Simulation summary

When perovskite potassium trifluoronickelate (-1.5% biaxial strain in the (001) plane) is calculated with HSE06, the net magnetic moment is 0.00 μB/atom.

When AgCrSeTe [R3m, rhombohedral] (+1.5% biaxial strain in the (0001) plane) is calculated with PBEsol, the net magnetic moment is 0.75 μB/atom.

We ran PBE on PdNi [P-6m2, hexagonal] (spins ferromagnetic) and found that its net magnetic moment is 0.55 μB/atom.

When O3-type sodium chromium oxide (at 5 GPa) is calculated with PBEsol, the net magnetic moment is 0.75 μB/atom.

When FeNiB2 [I-4m2, tetragonal] (-3.6% biaxial strain in the (001) plane, other dimensions held) is calculated with PBE, the net magnetic moment is 0.25 μB/atom.

When hexagonal samarium(III) oxide [P-3m1, trigonal] (on the lattice of Nd2O3) is calculated with PBEsol, the net magnetic moment is 2.00 μB/atom.

When FePtNi6 [P4/mmm, tetragonal] (+2% uniaxial strain along [100]) is calculated with PBEsol, the net magnetic moment is 0.84 μB/atom.

When Na4Co2O5 [P21/c, monoclinic] is calculated with PBE+U, the net magnetic moment is 0.00 μB/atom.

When a sheet of CuCl2 (+1% biaxial strain in its plane) is calculated with r2SCAN, the net magnetic moment is 0.00 μB/atom.

We ran r2SCAN on Ni3MoF12 [I4/mmm, tetragonal] and found that its net magnetic moment is 0.12 μB/atom.

When Cr3FeSi4 [R3, rhombohedral] is calculated with RPBE, the net magnetic moment is 0.35 μB/atom.

We ran r2SCAN on FeCoPtNi [Pmm2] (-0.8% uniaxial strain along [010]) and found that its net magnetic moment is 1.49 μB/atom. Experimentally, unstrained Fe0.25Co0.25Ni0.25Pt0.25 (alloy, Fm-3m) has a saturation moment per atom of 1.464 μB (magnetization isotherm at 50 K).